compound; space group; method; result; observed
MgRh6P4; P-6m2; r2SCAN meta-GGA; "total e–ph coupling constant 0.51; percentage of the electron-phonon coupling constant λ from the three lowest branches 25 %; superconducting Tc 1.2 K; anisotropic Tc 1.0 K; Tc (McMillan) 1.4 K; Tc^AD 1.4 K"; -
LaZn4; Cmcm; r2SCAN meta-GGA; "total e–ph coupling constant 0.55; percentage of the electron-phonon coupling constant λ from the three lowest branches 30 %; superconducting Tc 1.1 K; anisotropic Tc 1.2 K; Tc (McMillan) 1.3 K; Tc^AD 1.3 K"; -
α-PdBi2; #12; r2SCAN meta-GGA; "total e–ph coupling constant 0.57; percentage of the electron-phonon coupling constant λ from the three lowest branches 31 %; superconducting Tc 0.99 K; anisotropic Tc 1.0 K; Tc (McMillan) 1.1 K; Tc^AD 1.1 K"; electron–phonon coupling constant = 0.54 (alpha, monoclinic centrosymmetric, single crystal, by McMillan's formula, heat capacity with McMillan analysis), superconducting temperature = 1.7 K (α)
Pr2InGe2; #127; r2SCAN meta-GGA; "total e–ph coupling constant 0.51; percentage of the electron-phonon coupling constant λ from the three lowest branches 19 %; superconducting transition temperature neglecting 4f magnetic moments 0.92 K; SC transition temperature including gap anisotropy in the absence of 4f moments 1.0 K; McMillan Tc neglecting 4f magnetic moments 1.1 K; Allen–Dynes Tc neglecting 4f magnetic moments 1.1 K"; -
CaZnGa3; #119; r2SCAN meta-GGA; "total e–ph coupling constant 0.33; percentage of the electron-phonon coupling constant λ from the three lowest branches 37 %; superconducting Tc 0.00 K; anisotropic Tc 0.00 K; phonon-enhanced Sommerfeld coefficient 3.1 mJ/(K² mol of formula units); total DOS at the Fermi level (both spins) 0.20 per eV per atom"; -
Fe7Co; #166; DFT (PBEsol); "EPC constant λ for minority-spin electrons 0.25; λtr (minority spin) 0.26"; -
Mg2Rh4GaSn; #123; r2SCAN meta-GGA; "total e–ph coupling constant 0.07; percentage of the electron-phonon coupling constant λ from the three lowest branches 24 %; superconducting Tc 0.00 K; anisotropic Tc 0.00 K; phonon-enhanced Sommerfeld coefficient 4.6 mJ/(K² mol of formula units); total DOS at the Fermi level (both spins) 0.23 per eV per atom"; -
Mg2AgAu4Zn; #123; r2SCAN meta-GGA; "total e–ph coupling constant 0.38; percentage of the electron-phonon coupling constant λ from the three lowest branches 31 %; superconducting Tc 0.00 K; anisotropic Tc 0.10 K; phonon-enhanced Sommerfeld coefficient 6.6 mJ/(K² mol of formula units); total DOS at the Fermi level (both spins) 0.25 per eV per atom"; -
Ba2Bi; #139; r2SCAN meta-GGA; "total e–ph coupling constant 0.35; percentage of the electron-phonon coupling constant λ from the three lowest branches 36 %; superconducting Tc 0.00 K; anisotropic Tc 0.15 K; phonon-enhanced Sommerfeld coefficient 4.0 mJ/(K² mol of formula units); total DOS at the Fermi level (both spins) 0.41 per eV per atom"; -
ZrHg3; Pm-3m; r2SCAN meta-GGA; "total e–ph coupling constant 0.63; percentage of the electron-phonon coupling constant λ from the three lowest branches 30 %; superconducting Tc 1.6 K; anisotropic Tc 1.9 K; Tc (McMillan) 1.8 K; Tc^AD 1.9 K"; superconducting temperature = 3.28 K
SrPdSn3; #107; r2SCAN meta-GGA; "total e–ph coupling constant 0.44; percentage of the electron-phonon coupling constant λ from the three lowest branches 36 %; superconducting Tc 0.34 K; anisotropic Tc 0.36 K; Tc (McMillan) 0.40 K; Tc^AD 0.41 K"; -
Ti7TaN8; Fm-3m; r2SCAN meta-GGA; "total e–ph coupling constant 0.94; percentage of the electron-phonon coupling constant λ from the three lowest branches 11 %; superconducting Tc 17 K; anisotropic Tc 17 K; Tc (McMillan) 18 K; Tc^AD 18 K"; -